Computed values

| crystal | symmetry | system | functional | remark | result | experiment |
|---|---|---|---|---|---|---|
| Cu2Ba2STeSe | #8 | -1% biaxial strain parallel to (001) | DFT-HSE06 | - | calculated band gap 1.82 eV | - |
| GaBP2 | #115 | - | PET-OMAD-S (machine-learned potential) | without LO-TO splitting | top optical phonon 662 cm-1 | - |
| Al3CuAs2Se2 | #115 | - | PET-OMat-S (machine-learned potential) | - | elastic constant C44 44.24 GPa; Poisson's ratio (Hill average) 0.278; longitudinal speed of sound in a polycrystal 5.189 km/s; transverse speed of sound in a polycrystal 2.878 km/s; elastic Debye temperature 336.4 K | - |
| NiMn2Cr | #225 | - | PBEsol+SOC | doubtful | net moment 1.24 μB/atom | - |
| calcium dioxide | #63 | - | DFT-HSE06 | - | calculated smallest direct gap 4.956 eV | - |
| Ru3CoY2P4 | #21 | - | PET-OMat-S (machine-learned potential) | - | volume 15.2 Å³/atom | - |
| MgCa4Te3S2 | #44 | - | DFT-HSE06 | - | highest zone-centre vibration of the computed cell 291.6 cm⁻¹ | - |
| Mg2CdZnSe4 | P-4m2 | - | DFT-PBEsol | - | lowest optical phonon at the zone centre (negative if imaginary) 40.10 cm⁻¹; mean electronic relative permittivity 5.977; mean lattice thermal conductivity at 300 K 6.188 W/(m K); lattice thermal conductivity across the c axis at 300 K 7.052 W/(m K); lattice thermal conductivity along the c axis at 300 K 4.460 W/(m K); mean lattice thermal conductivity at 300 K with a single isotope of each element 6.407 W/(m K) | - |
| NiSrGe3 | #107 | - | DFT (LDA) | - | density of states within about 0.2 eV of the Fermi level 0.317 states/eV per atom | - |
| Heusler InAu2Ce | - | - | PET-OMat-S (machine-learned potential) | - | energy of formation -0.66 eV/atom | - |
| SnZnSeO6 | #149 | with the lattice vectors of CdSnSeO6 | DFT-PBEsol | without LO-TO splitting | top optical phonon 604 cm-1 | - |
| Ag2LaMg | #166 | - | WC | without LO-TO splitting | top optical phonon 248 cm-1 | - |
| In5PAs4 | #44 | - | PET-MAD-S 1.6 (machine-learned potential) | - | elastic Debye temperature 236.1 K | - |
| orthorhombic potassium metaniobate | - | - | DFT (LDA) | - | energy of formation -2.95 eV/atom | formation enthalpy -1336 kJ/mol (orthorhombic perovskite, powder, 298 K, oxide melt solution calorimetry with thermochemical cycle) |
| Ba6ZrSe5S3 | Fmm2 | - | PET-OMAD-S+D3(BJ) (machine-learned potential) | - | transverse speed of sound in a polycrystal 2.217 km/s; elastic Debye temperature 228.9 K | - |
| TiLaN2 | #123 | with the lattice vectors of LaMoN2 | HSEsol+SOC | - | density of states within about 0.2 eV of the Fermi level 0.228 states/eV per atom; mean Fermi velocity 4.624 10⁵ m/s | - |
| Ba4MgTe5 | I4/mmm | - | PET-OMat-S (machine-learned potential) | - | bulk modulus 28 GPa | - |
| AlNi5 | #65 | -4.5% [001] uniaxial strain | PBEsol+SOC | - | density of states within about 0.2 eV of the Fermi level 1.163 states/eV per atom; largest spin moment on one atom 0.282 μB; largest orbital moment on one atom, in size 0.021 μB | - |
| Hg4SSeTe2 | #121 | - | r²SCAN+D3(BJ)-ATM | - | volume 31.1 Å³/atom | - |
| MgZn4Se2Te3 | R3m | -1% uniaxial strain along [1-100] | SevenNet-l3i5 (machine-learned potential) | without LO-TO splitting | top optical phonon 264 cm-1 | - |
| InBa3O | #221 | - | DFT-PBEsol | - | energy of formation -1.28 eV/atom | - |
| silicon(IV) selenide | #122 | - | DFT-PBEsol | - | mean electron mass 0.49 m_e | - |
| 3R-NbSe2 | R3m | - | LAK | - | density of states within about 0.2 eV of the Fermi level 0.902 states/eV per atom; mean Fermi velocity 2.337 10⁵ m/s | - |
| Zn3CdS4 | #160 | pressurized to 0.5 GPa | DFT-PBEsol | - | volume 20.4 Å³/atom | - |
| PtY2P | #38 | with the lattice vectors of Ca2PtP | DFT-PBEsol | - | phonon-limited resistivity at 300 K 66.9 μΩ cm | - |
| Ga2Au2TeSe3 | #5 | - | DFT-HSE06 | doubtful: the cell and its end members may not have kept one structure | energy of mixing from AuGaTe2 and AuGaSe2 in the I-42d structure 3.249 meV/atom | - |
| Au2CaSr | #38 | - | DFT-PBEsol | - | bulk modulus 48 GPa | - |
| Au2YGe2 | #139 | - | DFT-PBEsol | - | energy of formation -0.52 eV/atom | - |
| IrBaAgH6 | #216 | - | DFT-PBEsol | without LO-TO splitting | top optical phonon 2002 cm-1 | - |
| strontium hexafluoroplumbate(IV) | #149 | - | PET-MAD-S 1.6 (machine-learned potential) | - | shear modulus (Hill average) 14.25 GPa; Young's modulus (Hill average) 34.87 GPa; elastic constant C11 27.04 GPa; elastic constant C12 10.92 GPa; elastic constant C13 20.07 GPa; elastic constant C33 51.24 GPa | - |
| AgRbCl2 | #129 | - | DFT-r2SCAN | - | energy of formation -1.42 eV/atom | - |
| Zn2MgSeTe2 | #44 | with the lattice vectors of CdZn2SeTe2 | DFT-HSE06 | - | calculated band gap 2.42 eV | - |